(11-20) trigonal InAl2NAs2 surface in P3m1, film 5.8 angstroms in thickness by N12-SX -> computed E_g (direct) 1.445 eV
orthorhombic Mg3ZnO4 in Imm2 by mBEEF -> computed E_g (direct) 3.652 eV
Lu2ZrO5, (001) thin film, film thickness ~11 Å, plane indexed on the ordered lattice, Y replacing the outermost Lu atoms by DFT-HSE06 -> computed E_g (direct) 4.481 eV
(110) BC8 Si surface, H-terminated 4.7 Å slab by DFT-HSE06 -> computed E_g (direct) 2.859 eV; vs experimental value: bulk Si (BC8, Ia-3): band gap = 0.03 eV (direct)
(001) tetragonal Tl2ZnF4 surface in I4/mmm, film 13.8 angstroms in thickness by DFT-HSE06 -> computed E_g (direct) 5.093 eV
RbAlPH in P63mc, (11-20) surface, 7.9 Å film by DFT-HSE06 -> computed E_g (direct) 2.571 eV
Sr2RuH6 in Fm-3m, (110) surface, 10.6 Å film by TM -> computed E_g (direct) 1.928 eV
(110) cubic SrCaSn surface in F-43m, film 16.3 angstroms in thickness by DFT-PBEsol -> computed E_g (direct) 0.479 eV
marrite (AgPbAsS3), (001) facet, film 10.8 angstroms in thickness by HSE12 -> computed E_g (direct) 2.741 eV
(110) monoclinic Pb2HgO2Cl2 surface in C2/m, film 11.0 angstroms in thickness by HSE03 -> computed E_g (direct) 3.434 eV
CsBi2F7, (100) film, about 7 Å thick (on the ordered crystal's own axes) by DFT (LDA) -> computed E_g (direct) 3.656 eV
(010) monoclinic Mg2Zn2Se3Te surface in Cm, film 8.3 angstroms in thickness by DFT-PBEsol -> computed E_g (direct) 2.221 eV
(010) orthorhombic Ga2AlPAs2 surface in Imm2, film 5.9 angstroms in thickness by DFT (LDA) -> computed E_g (direct) 0.629 eV
(010) monoclinic TlInF3 surface in C2/m, film 4.4 angstroms in thickness by DFT-HSE06 -> computed E_g (direct) 4.354 eV
(010) monoclinic Al4PAsSb2 surface in Cm, film 10.4 angstroms in thickness by DFT-HSE06 -> computed E_g (direct) 1.448 eV
monoclinic Ca3HfZr2N6 in C2/m by DFT-HSE06 -> computed E_g (direct) 1.742 eV
AlSiCN in P3m1 by DFT-r2SCAN -> computed E_g (direct) 4.778 eV
InGa3Se4 in Cm, sheet, 1 layer by HISS -> computed E_g (direct) 3.081 eV
(100) monoclinic Ga3P2As surface in C2/m, film 11.8 angstroms in thickness by DFT-HSE06 -> computed E_g (direct) 1.464 eV
CaSn2Te3, (001) thin film, around 13 Å thick, {110} surface in the parent cubic setting by HLE16 -> computed E_g (direct) 0.751 eV
triclinic RbSnCl2I in P-1 by sX-LDA -> computed E_g (direct) 2.454 eV
trigonal Mg2Al2S3Te2 in P-3m1 by HSE06+D3 -> computed E_g (direct) 3.707 eV
(001) monoclinic Ba2In2O5 surface in C2/m, film 5.9 angstroms in thickness by r2SCAN+D3(BJ)-ATM -> computed E_g (direct) 1.754 eV; vs experimental value: Ba2In2O5 (Ima2): optical gap = 2.94 eV (at an unstated temperature, by diffuse reflectance spectroscopy, on a polycrystal)
(100) orthorhombic GaB2P3 surface in Imm2, film 5.1 angstroms in thickness by DFT-HSE06 -> computed E_g (direct) 0.873 eV
(100) monoclinic NaAsS2 surface in C2/c, film 13.2 angstroms in thickness by DFT-HSE06 -> computed E_g (direct) 2.394 eV; vs experimental value: bulk NaAsS2 (P21/c): band gap = 2.23 eV
(001) beta-LiAlH4 surface, film 5.2 angstroms in thickness by HSEsol -> computed E_g (direct) 5.384 eV
InGaTe in P3m1, (11-20) surface, 4.2 Å film by DFT-HSE06 -> computed E_g (direct) 1.107 eV
CdSiSb2, (110) film, about 9 Å thick (on the ordered crystal's own axes), with Bi for the outermost Sb by DFT-HSE06 -> computed E_g (direct) 0.796 eV
AgZnGaS3 in Cm, (010) surface, 3.8 Å film by DFT (LDA) -> computed E_g (direct) 2.169 eV
Na5Cl4Br in C2/m, (110) surface, 3.8 Å film by DFT-HSE06 -> computed E_g (direct) 5.322 eV
(010) monoclinic Ca2ZrSnS6 surface in P2_1/c, film 3.5 angstroms in thickness by DFT-PBEsol -> computed E_g (direct) 1.077 eV
(100) tetragonal CdZn2STe2 surface in I-4m2, film 4.2 angstroms in thickness by HISS -> computed E_g (direct) 2.776 eV